{"compound": "In₄SnTe₇", "space_group": "P-3m1", "method": "vdW-DF2", "volume [A^3/atom]": 36}
{"compound": "Fe₅BGe₂", "space_group": "I4/mcm", "method": "DFT (PBEsol)", "bulk modulus K [GPa]": 180}
{"compound": "CuLaO₃", "space_group": "R-3c", "system": "(0001)-plane biaxial strain: -0.5%", "method": "DFT (PBEsol)", "density of states within about 0.2 eV of the Fermi energy [states/eV per atom]": 0.257, "strain energy per atom [meV per atom]": 0.596, "mean in-plane stress σ∥ (positive = tensile) [GPa]": -1.341}
{"compound": "ε-In₂S₃", "method": "DFT (r2SCAN)", "density ρ [g/cm3]": 4.850, "average nearest-neighbor distance [Å]": 2.568, "length of lattice vector a [Å]": 6.602, "c lattice constant [Å]": 17.73, "mean distance d_avg of the 6 nearest atoms from the In site [Å]": 2.640, "experimental value": "a = 6.561, c = 17.57 Å (diffraction); In2S3 (β, I41/amd): density 4.63 g/cm³ (300 K)"}
{"compound": "Ge₃Si₆C₅", "space_group": "R3m", "system": "1 GPa", "method": "r²SCAN+rVV10", "length of lattice vector a [Å]": 2.907, "c lattice constant [Å]": 74.01, "density ρ [g/cm3]": 4.105, "average nearest-neighbor distance [Å]": 1.980, "shortest C–X distance (X in the first shell) [Å]": 1.510, "maximum first-shell bond length around carbon [Å]": 1.931}
{"compound": "NiFe2TiO6", "space_group": "R3", "method": "DFT (PBEsol)", "density ρ [g/cm3]": 5.539, "average nearest-neighbor distance [Å]": 1.904, "length of lattice vector a [Å]": 4.867, "c lattice constant [Å]": 13.77, "mean distance d_avg of the 6 nearest atoms from the Fe site [Å]": 1.965}
{"compound": "TiNb₂VN₄", "space_group": "P3m1", "method": "DFT (r2SCAN)", "remark": "doubtful: the average over energy may be far from the value at the Fermi level itself, and can even change the other way", "density of states within about 0.2 eV of the Fermi energy [states/eV per atom]": 0.483}
{"compound": "PtMn₂Sc₃Ge₃", "space_group": "Amm2", "system": "spin-restricted", "method": "r²SCAN+rVV10", "remark": "doubtful: it includes the strain energy of another functional's geometry", "E − EFM (FM-initialized reference) [meV per Mn atom]": 972.4}
{"compound": "K5PdAgO2", "space_group": "P4/mmm", "system": "+1% uniaxial strain along [001]", "method": "GAM", "volume [A^3/atom]": 31}
{"compound": "La2SbO2", "space_group": "I4/mmm", "method": "SevenNet-l3i5 (machine-learned potential)", "formation energy [eV per atom]": -2.7}
{"compound": "Al₂Ga₆Se₅S₃", "space_group": "P3m1", "system": "1 GPa", "method": "HSE06+D3", "calculated direct band gap [eV]": 2.392}
{"compound": "Ni₂CuPtFe", "space_group": "Pm", "system": "Pm ordered phase, 47% dissimilar pairs", "method": "PBEsol+DMFT", "largest long-lived d-shell local moment in the paramagnetic state [μB]": 2.407, "largest instantaneous d-electron local moment [μB]": 2.687}
{"compound": "Ir₃RuO₈", "space_group": "Immm", "system": "-3% (100) biaxial strain, out-of-plane dimension fixed", "method": "vdW-DF", "density of states within about 0.4 eV of the Fermi energy [states/eV per atom]": 0.471, "strain energy per atom [meV per atom]": 35.52, "mean in-plane stress σ∥ (positive = tensile) [GPa]": -18.29}
{"compound": "L12 Rh₃V", "system": "(111)-plane biaxial strain: +1.6%", "method": "DFT (PBEsol)", "volume [A^3/atom]": 14, "experimental value": "unstrained Rh3V (Pm-3m): volume 13.55 Å³/atom (diffraction)"}
{"compound": "Np₃Te₄", "space_group": "I-43d", "method": "MACE-MPA-0 (machine-learned potential)", "volume [A^3/atom]": 29, "experimental value": "volume 29.71 Å³/atom (diffraction)"}
{"compound": "anatase TiO2", "space_group": "I41/amd", "system": "+2% biaxial strain in the (001) plane", "method": "rev-vdW-DF2", "calculated electronic band gap [eV]": 1.9, "experimental value": "unstrained TiO2 (anatase, I41/amd): band gap 3.23 eV"}